{"compound": "LiCa2PO", "space_group": "P4/mmm", "method": "MACE-MPA-0 (machine-learned potential)", "formation energy per atom [eV per atom]": -1.81}
{"compound": "CdHg5Se2Te4", "space_group": "C2", "method": "PET-MAD-S 1.6+D3(BJ) (machine-learned potential)", "mean atomic volume [Å3/atom]": 32.8}
{"compound": "NbVF6", "space_group": "I4/mmm", "method": "PBEsol", "lattice parameter a [angstrom]": 5.642, "c lattice constant [angstrom]": 7.916, "crystal density [g cm⁻³]": 3.398, "mean NN distance [angstrom]": 1.980, "minimum first-shell coordination distance d_min of Nb [angstrom]": 1.986, "longest Nb–X distance (X = first-shell neighbor) [angstrom]": 2.005}
{"compound": "SrYO4", "space_group": "Cm", "method": "PBEsol", "mean atomic volume [Å3/atom]": 14.4}
{"compound": "Ti2V2CN3", "space_group": "Pm", "method": "r2SCAN", "electronic DOS in a window of about ±0.2 eV centered on the Fermi energy [states/eV per atom]": 0.345}
{"compound": "HgSiF6", "space_group": "R-3", "method": "PBEsol", "remark": "without LO-TO splitting", "highest Γ-point phonon frequency [cm-1]": 673}
{"compound": "Ti3S5Se", "space_group": "Cm", "method": "SCAN+rVV10", "electronic DOS in a window of about ±0.2 eV centered on the Fermi energy [states/eV per atom]": 0.088}
{"compound": "KAgGa2S4", "space_group": "I-42m", "method": "PBEsol", "remark": "doubtful", "relative permittivity ε_r (electronic contribution, averaged over directions)": 5.989, "directionally averaged long-wavelength refractive index": 2.447}
{"compound": "SiGe4C", "space_group": "P3m1", "system": "+1.5% uniaxial strain along [1-100]", "method": "PET-MAD-S 1.6 (machine-learned potential)", "remark": "without LO-TO splitting", "highest Γ-point phonon frequency [cm-1]": 639}
{"compound": "SnPbBe2SeTe3", "space_group": "Pm", "method": "PBEsol", "remark": "without LO-TO splitting", "highest Γ-point phonon frequency [cm-1]": 465}
{"compound": "CaRh3Sn2", "space_group": "P6mm", "method": "PBEsol", "formation energy per atom [eV per atom]": -0.57}
{"compound": "Cd3STeSe", "space_group": "Cm", "method": "PET-MAD-S 1.6 (machine-learned potential)", "formation energy per atom [eV per atom]": -0.69}
{"compound": "ZrPdSi2", "space_group": "R-3m", "method": "HSE06", "mean atomic volume [Å3/atom]": 16.1}
{"compound": "Be2SnPbSb4", "space_group": "I-4", "method": "PBEsol", "longitudinal wave speed c_L in a polycrystal [km s⁻¹]": 3.718, "isotropic aggregate V_S [km s⁻¹]": 2.084, "θ_D^el [K]": 227.2}
{"compound": "GeSi2", "space_group": "P-3m1", "system": "at 2 GPa", "method": "Tersoff (force field)", "mean atomic volume [Å3/atom]": 20.4}
{"compound": "Na2LaBiS4", "space_group": "P2/m", "system": "+1.5% uniaxial strain along [100], other dimensions held", "method": "r2SCAN", "mean NN distance [angstrom]": 2.887, "minimum first-shell coordination distance d_min of La [angstrom]": 2.886, "longest La–X distance (X = first-shell neighbor) [angstrom]": 2.904}
{"compound": "RuCuGa2", "space_group": "Fm-3m", "method": "r2SCAN", "formation energy per atom [eV per atom]": -0.14}
{"compound": "Hf2TiRu3Fe3Pb3", "space_group": "Imm2", "method": "PBEsol", "remark": "without LO-TO splitting", "highest Γ-point phonon frequency [cm-1]": 231}
{"compound": "4H-germanium", "method": "SCAN", "mean atomic volume [Å3/atom]": 22.9, "expt.": "Ge (Fd-3m): volume 22.64 Å³/atom (298 K, diffraction)"}
{"compound": "Cs3KGaI5", "space_group": "P1", "method": "PET-MAD-S 1.6 (machine-learned potential)", "formation energy per atom [eV per atom]": -1.56}
{"compound": "LiNbO3-type magnesium titanium trioxide", "method": "rigid-ion Morse (force field)", "bulk elastic modulus [GPa]": 195, "expt.": "MgTiO3 (R-3): bulk modulus 161 GPa (single crystal, high-pressure single-crystal X-ray diffraction)"}
{"compound": "CeLiGe", "space_group": "P63/mmc", "method": "HISS", "remark": "doubtful: the run may have ended in a false, metastable or unconverged electronic or spin state", "electronic DOS in a window of about ±0.2 eV centered on the Fermi energy [states/eV per atom]": 1.005, "spin polarization around the Fermi energy [%]": 93.61, "maximum spin magnetic moment on a single atom [μB]": 0.923}
{"compound": "Fr2MoOI5", "space_group": "I4mm", "system": "-4.5% uniaxial strain along [110]", "method": "PBEsol", "remark": "not the ground state; without LO-TO splitting", "highest Γ-point phonon frequency [cm-1]": 961}
{"compound": "CsGaTe2", "space_group": "P-1", "method": "PET-OMAD-S (machine-learned potential)", "remark": "doubtful", "lowest optical-branch frequency at the BZ center (negative for an imaginary mode) [cm-1]": 23.17}